Calculated properties

Compound	Space group	Case	observed	Method	Remark	Result
TiV4Si3	I4/mcm, #140	-	-	r²SCAN	-	volume 13.2 Å³ per atom
Ga2PAs	R3m	R3m order with 12% unlike pairs	-	HSE06	doubtful: it includes the strain energy of another functional's geometry	energy relative to the R3m order with 25% unlike pairs 0.048 meV/atom
Ge2Ti2Te5	P-3m1, #164	-	-	rev-vdW-DF2	-	lattice constant a 3.813 Å; lattice constant c 18.55 Å; density 6.251 g/cm³; mean distance to the nearest neighbour 2.821 Å; shortest distance from Ge to its first shell of neighbours 2.909 Å; longest distance from Ge to its first shell of neighbours 2.909 Å
Cs2Zn3ZrF12	R-3m, #166	+1.2% biaxial strain parallel to (0001)	-	r²SCAN	doubtful	lattice constant c 19.15 Å; longest distance from Zn to its first shell of neighbours 2.141 Å
PbHfO2S	P4/mmm, #123	-	-	AM05	-	mean electron effective mass 0.17 electron masses
zinc-blende CdTe	F-43m	-	band gap 1.44 eV	HSE06	-	calculated band gap 1.26 eV
HfVSiGe	Pm, #6	fixed HfTiSiGe cell	-	PBEsol	-	density of states within about 0.4 eV of the Fermi level 0.886 states/eV per atom
Mo3InSe3	P63/m, #176	+3% strain along the [11-20] axis, no transverse cell relaxation	-	LDA	-	energy relative to the unstrained cell 2.611 meV/atom; uniaxial stress, positive in tension 1.294 GPa